## Bi1 Cs2 Cu1 (space group #63)
r²SCAN results
volume per atom: 42.6 Å3/atom

## Co2Al2Ge (space group P-3m1)
r²SCAN results
volume per atom: 13.2 Å3/atom

## Cs2 Sn1 Te4 Zr1 (space group #57)
r2SCAN+rVV10 results
volume per atom: 37.6 Å3/atom

## tantalum ditelluride (TaTe$_2$) (space group #2)
r2SCAN+D4 results
volume per atom: 28.1 Å3/atom
lab value: TaTe2 (C2/m): volume 26.32 Å³/atom (diffraction)

## Mg3 O12 Si4 (space group #2)
r2SCAN+rVV10 results
volume per atom: 11.9 Å3/atom

## Co1 Si1 Zr1 (space group #189)
PBEsol results
volume per atom: 14.3 Å3/atom

## rock-salt manganese(II) oxide (space group #225)
HSE06 results
volume per atom: 10.8 Å3/atom
lab value: volume 10.97 Å³/atom (diffraction)

## Cu4 Na1 Sb1 (space group #216)
PBEsol results
volume per atom: 14.6 Å3/atom

## Ca3 Mg1 Se4 (space group #221)
r2SCAN+rVV10 results
volume per atom: 24.6 Å3/atom

## As2 Mg4 Te1 (space group #194)
r²SCAN results
volume per atom: 22.7 Å3/atom

## pyrochlore holmium titanate
r2SCAN+U results
volume per atom: 11.6 Å3/atom

## Ca1 Cl6 Cs2 Ge1 (space group #225)
r²SCAN results
volume per atom: 30.8 Å3/atom

## Ba7CuFe8As16O44 (space group P1)
r2SCAN+U results
volume per atom: 16.0 Å3/atom

## Al1 Mg2 N1 O2 (space group #139)
r²SCAN results
volume per atom: 8.9 Å3/atom

## Ba1 Mg1 O2 (space group #152)
r2SCAN+U results
volume per atom: 17.0 Å3/atom

## Bi1 I8 O8 Pr7 (space group #99)
r²SCAN results
volume per atom: 27.0 Å3/atom

## As2 Be1 Ga1 Li1 (space group #115)
r²SCAN results
volume per atom: 17.3 Å3/atom

## Cl1 O4 Sr2 V1 (space group #57)
r²SCAN results
volume per atom: 17.7 Å3/atom

## C8 Na3 O8 Zr12 (space group #166)
PBEsol results
volume per atom: 13.0 Å3/atom

## Ag2 Ba1 Se4 Si1 (space group #23)
r2SCAN+rVV10 results
volume per atom: 25.8 Å3/atom

## Zr2GeSeS4 (space group Pnma)
r²SCAN results
volume per atom: 25.5 Å3/atom

## kappa-alumina
HSE06 results
volume per atom: 8.9 Å3/atom
lab value: volume 8.97 Å³/atom (diffraction)

## Al2 C5 Cd2 Ti9 Tl2 (space group #160)
r2SCAN+rVV10 results
volume per atom: 14.8 Å3/atom

## K2YTe3 (space group P2/m)
r²SCAN results
volume per atom: 38.5 Å3/atom

## Mg6CoO7 (space group R-3)
HSE06 results
volume per atom: 9.3 Å3/atom

## cesium telluride (Cs$_2$Te) (space group #62)
HSE06+D3 results
volume per atom: 45.9 Å3/atom

## LiV3O4 (space group R-3m)
r²SCAN results
volume per atom: 9.4 Å3/atom

## CaTh(PO4)2 (space group Pnma)
HSE06 results
volume per atom: 13.2 Å3/atom

## Ag1 As2 Ba2 Cu1 (space group #51)
r2SCAN+rVV10 results
volume per atom: 26.1 Å3/atom

## Na2ZnSiO4 (space group Pc)
r²SCAN results
volume per atom: 12.4 Å3/atom
lab value: volume 12.51 Å³/atom (diffraction)

## Hg1 S8 W4 (space group #38)
r²SCAN results
volume per atom: 25.7 Å3/atom

## Pt3 Sn1 (space group #187)
r²SCAN results
volume per atom: 16.3 Å3/atom
lab value: Pt3 Sn1 (Pm-3m): volume 16.00 Å³/atom (diffraction)